crystal, case, expt., method, theoretical width of the largest electronic gap close to E_F [eV], theoretical E_LUMO − E_HOMO [eV]
3R beta-CuCNS, "Se substitutional on C (Se(C)), 12.5% Se", "undoped CuCNS (beta, hexagonal (rhombohedral), R3m): band gap 3.6 eV (powder, UV-visible absorption)", DFT-HSE06, 1.704, 1.441